Si2GeO6 (C2)
functional: GW (G0W0@PBEsol)
calculated band gap: 7.82 eV

SnGeSTe (Cm)
functional: DFT (PBE)
remark: without LO-TO splitting
highest-frequency Γ mode without LO–TO splitting: 194 cm^-1

TiSn2S3Se3 (P3m1), Ga substituting for Sn (site 2 of 2), site fraction 1/8
functional: r²SCAN+D3(BJ)
remark: doubtful: it includes the strain energy of another functional's geometry
substitutional energy: 0.45 eV

ordered Ge0.75Si0.25 (R3m), Sb substituting for Ge (next to 4 Ge), site fraction 1/21
functional: DFT (PBE)
substitutional energy: 0.78 eV

SiWO4 (Cmmm)
functional: DFT-LDA
remark: doubtful: it includes the strain energy of another functional's geometry
ΔE_f: -2.66 eV atom⁻¹

wurtzite CdO(10-10) surface (P63mc), film thickness 15.7 Å
functional: PBE+D3(BJ)
ionization energy: 5.54 eV

Li2GaPTe (P4/mmm)
functional: PET-OMAD-S (machine-learned potential)
volume: 19.6 Å^3/atom

As2S3 (C2/m)
functional: r²SCAN+D3(BJ)
calculated maximum gap around the Fermi energy: 0.983 eV
calculated energy gap between occupied and unoccupied states: 0.983 eV
observed: As2S3 (monoclinic alpha (orpiment), P21/c): band gap = 2.7 eV (optical absorption)

ZnTe, (10-10) film, about 11 Å thick, with S for the outermost Te
functional: DFT (PBE)
calculated band gap: 1.44 eV

InGa2Al3Te6, Zn substituting for Ga in a sheet, 1 in 6
functional: r2SCAN meta-GGA
remark: doubtful
electron affinity (EA): 4.80 eV

AuGaTe2 (P3m1)
functional: DFT-LDA
DOS within ~0.2 eV of E_F: 0.366 states/eV per atom

quaternary Heusler VFeCoAl(110) surface (F-43m), film thickness 8.0 Å
functional: DFT (PBEsol)
net spin moment: 0.04 μB/atom

rock-salt RbBr (Fm-3m), S substituting for Br, 6.25% S
functional: HSE06+D3(BJ)
calculated maximum gap around the Fermi energy: 2.625 eV
calculated energy gap between occupied and unoccupied states: 1.954 eV
net spin magnetisation per cell: 1 Bohr magnetons
maximum atom-resolved spin moment: 0.508 Bohr magnetons
observed: undoped RbBr (rocksalt, Fm-3m): band gap = 7.4 eV

Ta3NbGe2Se2 (C2)
functional: DFT (PBE)
D_calc: 10.98 g/cm³
average nearest-neighbor distance ⟨d_NN⟩: 2.625 Å
lattice parameter a: 4.938 Å
length of lattice vector b: 11.65 Å
c-axis length: 4.938 Å
∠(a, c) of the conventional cell: 92.08 deg

CsAgF3 perovskite (I4/mcm), Cl substituting for F (6-fold site), 16.7% Cl
functional: PBE+D3
DOS within ~0.4 eV of E_F: 0.180 states/eV per atom

LiAgCl2 (I41/amd), Ni substituting for Ag, 1 in 8
functional: DFT (PBE)
remark: doubtful: it includes the strain energy of another functional's geometry
substitutional energy: 1.38 eV

ScGe2SbTe5 (P3m1)
functional: r2SCAN meta-GGA
remark: doubtful: it includes the strain energy of another functional's geometry
ΔE_f: -0.42 eV atom⁻¹

FeNiAs4(11-20) surface (R-3m), film thickness 4.1 Å
functional: RPBE
remark: doubtful
workfunction: 4.60 eV

Na3Cl2Br (P-6m2), neutral Na monovacancy (next to 6 Cl), calculated in a cell of 24 atoms
functional: DFT-LDA
remark: doubtful: the moment doesn't fit the electron count, so bands are partly filled on this k-mesh
net spin magnetisation per cell: 0.566 Bohr magnetons
maximum atom-resolved spin moment: 0.098 Bohr magnetons

In3AsSb2(100) surface (I-4m2), film thickness 6.8 Å
functional: DFT (PBEsol)
ionization energy: 4.63 eV

ordered HgSe0.5Te0.5(11-20) surface (P3m1), film thickness 9.1 Å
functional: MACE-MPA-0 (machine-learned potential)
E_surf: 0.06 J/m2

hcp Ag
functional: LAK
DOS within ~0.4 eV of E_F: 0.267 states/eV per atom

t-HfO2
functional: DFT-LDA
lattice parameter a: 3.534 Å
c-axis length: 5.086 Å
D_calc: 11.01 g/cm³
average nearest-neighbor distance ⟨d_NN⟩: 2.055 Å
shortest interatomic distance: 2.055 Å
observed: HfO2 (phase not stated): density = 10.2 g/cm³

EuO, slab model of the (110) surface, approximately 9 Å thick
functional: DFT (PBEsol)
maximum atom-resolved spin moment: 6.590 Bohr magnetons